With HSE06@PBE, we obtain for orthorhombic BC2N (Pmm2) a computed energy gap of 2.8 eV. As measured, BC2N (phase not stated) has a band gap of 2.0 eV.
With vdW-DF-C09, we obtain for trigonal tellurium (under 1.5 GPa) a computed energy gap of 0.0 eV. As measured, Te (P3221) at ambient pressure has a band gap of 0.33 eV.
Calculations on chalcopyrite magnesium silicon nitride with DFT-LDA yield a computed energy gap of 3.4 eV. Experiment gives MgSiN2 (wurtzite-type superstructure, orthorhombic, Pna21) a band gap of 5.6 eV (powder, X-ray absorption and emission spectroscopy).
With GW (G₀W₀@PBE), we obtain for rock-salt magnesium sulfide ((111) plane strained biaxially by +2.25%, remaining dimensions unchanged) a computed energy gap of 4.0 eV.
With GW (G₀W₀@PBEsol), we obtain for trigonal WMoS2Se2 (P3m1) a computed energy gap of 0.7 eV. Experimentally, WMoS2Se2 (alloy, P63/mmc) has an optical gap of 1.74 eV (nanostructure, UV-Vis absorbance).
Calculations on orthorhombic ordered GaAs0.75Sb0.25 (Pmm2) with r²SCAN yield a computed energy gap of 0.4 eV. As measured, GaAs0.75Sb0.25 (alloy, F-43m) has a band gap of 1.08 eV (film, 300 K, photoemission).
With HSE06@PBE, we obtain for monoclinic AlB2N3 (C2/m) a computed energy gap of 4.4 eV.
Calculations on tetragonal Sc2ZnPb (P4/mmm) (uniaxial [100] strain of +1.5%) with GGA-PBE yield a computed energy gap of 0.0 eV.
Calculations on rhombohedral ordered AlP0.5As0.5 (R3m) (+3.6% biaxial strain parallel to (0001)) with PBE0 yield a computed energy gap of 2.7 eV.
With GGA-PBE, we obtain for trigonal CaMg2Bi2 (P-3m1) (uniaxial [1-100] strain of +0.5%) a computed energy gap of 0.5 eV.
Calculations on hexagonal silica (P6_422) (uniaxial [11-20] strain of +1%) with r²SCAN yield a computed energy gap of 6.3 eV. As measured, unstrained SiO2 (amorphous, fused silica) has a band gap of 8.9 eV.
Calculations on TiSe2O6 (P21/c) (-1.5% biaxial strain in the (100) plane) with HSE03 yield a computed energy gap of 3.7 eV.
With HSE06@PBE, we obtain for tetragonal Ba2GaTaO6 (P4/mmm) (+1.2% biaxial strain parallel to (100)) a computed energy gap of 3.2 eV.
With GGA-PBEsol, we obtain for Sn2PbSi2 (R3m) (on the lattice of Sn2GeSi2) a computed energy gap of 0.0 eV.
With r2SCAN+D3(BJ), we obtain for trigonal Al4TeSeS2 (P3m1) ((0001) plane strained biaxially by +1.5%, remaining dimensions unchanged) a computed energy gap of 1.1 eV.
With mBJ, we obtain for orthorhombic AgLiS (Cmcm) (-2% biaxial strain parallel to (010)) a computed energy gap of 2.0 eV.
With GGA-PBEsol, we obtain for tetragonal Hf2TiVN4 (P4mm) (under 8 GPa) a computed energy gap of 0.0 eV.
Calculations on hexagonal ordered W0.5Mo0.5Se2 (P-6m2) with GW (G₀W₀@PBEsol) yield a computed energy gap of 1.3 eV. As measured, W0.5Mo0.5Se2 (monolayer, P63/mmc) has an optical gap of 1.65 eV (monolayer, 12 K, photoluminescence).
With GW (G₀W₀@PBE), we obtain for SnSiO4 (Cmmm) (-0.8% uniaxial strain along [100]) a computed energy gap of 4.2 eV.
With mBJ, we obtain for SbPbBiO6 (P312) a computed energy gap of 1.6 eV.
Calculations on trigonal In3GaSe3S (P3m1) (-1% biaxial strain parallel to (0001)) with r2SCAN+rVV10 yield a computed energy gap of 1.1 eV.
Calculations on cubic titanium orthosilicate (F-43m) (at the lattice parameters of ZrSiO4) with HSE yield a computed energy gap of 5.0 eV.
Calculations on trigonal ordered SnS1.5Se0.5 (P3m1) with PBE0@PBE yield a computed energy gap of 2.0 eV.
With RPBE, we obtain for tetragonal ReMoO6 (P4/mmm) a computed energy gap of 0.0 eV.
With HSE06@PBE, we obtain for SbSBr (Pnma) (+2% biaxial strain in the (010) plane) a computed energy gap of 2.4 eV. Measurements on unstrained SbSBr (Pnma) find a band gap of 2.2 eV.
Calculations on In2Al3P4As (R3m) with LAK yield a computed energy gap of 2.1 eV.
Calculations on orthorhombic zirconium germanate (Pmn2_1) (-1.5% biaxial strain parallel to (100)) with r²SCAN yield a computed energy gap of 2.8 eV.
Calculations on tetragonal PZT 50/50 (P4mm) with HSEsol yield a computed energy gap of 3.1 eV.
Calculations on AgAuSn (I4/mmm) (-1.5% uniaxial strain along [110]) with RPBE yield a computed energy gap of 0.0 eV.
With GFN1-xTB (tight binding), we obtain for monoclinic NbTi3O8 (C2/m) ((100) plane strained biaxially by +2.4%, remaining dimensions unchanged) a computed energy gap of 0.0 eV.
Calculations on monoclinic ordered Sc0.5In0.5N (Cm) with GGA-PBEsol yield a computed energy gap of 1.4 eV.
With RPBE, we obtain for monoclinic ordered W0.5Mo0.5Te2 (P2_1/m) (under uniaxial strain of -3.6% in the [010] direction, other dimensions fixed) a computed energy gap of 0.0 eV.